Formula & Space group & Case & Functional & Result & observed \\
\hline
AlB2-type MnB$_2$ & - & +0.75% [1$\bar{1}$00] uniaxial strain & EV93 & DOS within ~0.4 eV of E$_F$ 0.213 states/eV per atom; highest spin magnetic moment among all atomic sites 2.657 μB & unstrained MnB2 (P6/mmm): ordered moment = 2.6 μB (powder, for Mn, neutron diffraction) \\
Rh & Fm-3m & - & LDA+SOC & DOS within ~0.4 eV of E$_F$ 1.408 states/eV per atom & - \\
Sn$_2$RhIr$_3$Ti$_2$ & C222 & - & r2SCAN+SOC & DOS within ~0.4 eV of E$_F$ 0.387 states/eV per atom; ΔH$_{mix}$ relative to TiRh$_2$Sn (I4/mmm) and TiIr$_2$Sn (I4/mmm) -6.198 meV atom⁻¹ & - \\
BiNb$_5$ & Cmmm & - & PBEsol & DOS within ~0.4 eV of E$_F$ 0.826 states/eV per atom & - \\